Simulation summary

Formula	Space group	Case	Method	Volume [A^3/atom]	experiment
Hf7Te (hafnium telluride)	Fm-3m, no. 225	-	PBEsol	21.0	-
A15 Nb3Pt	Pm-3n	-	PBEsol	16.9	volume 17.16 Å³/atom (diffraction)
Ta-Mn-Ga compound TaMn2Ga	Fm-3m, no. 225	-	BEEF-vdW	13.5	-
PbSn2Te3	Immm	-	LDA	31.1	-
YSCl	Pmmn, no. 59	-	SevenNet-0+D3(BJ) (machine-learned potential)	25.8	-
L11 PtCu	R-3m	-	EAM (force field)	12.8	-
cubic CsPbBr3	Pm-3m	-	PET-MAD-S 1.6 (machine-learned potential)	41.9	volume 40.45 Å³/atom (diffraction)
Sc6In2N (scandium indium nitride)	Fm-3m, no. 225	+3% (111) biaxial strain	r2SCAN	21.3	-
iridium monoboride	Cmcm, no. 63	-1.5% (010) biaxial strain	PBEsol	10.9	-
In4Se3S	P3m1, no. 156	-	rev-vdW-DF2	29.0	-
Cd2Sn2ZnSe5 (cadmium tin zinc selenide)	R3m, no. 160	-	PBEsol	23.0	-
Ca-Pt-Al compound Ca2Pt2Al	Immm, no. 71	ε_[001] = -0.75%, uniaxial	PET-OMat-S (machine-learned potential)	21.6	-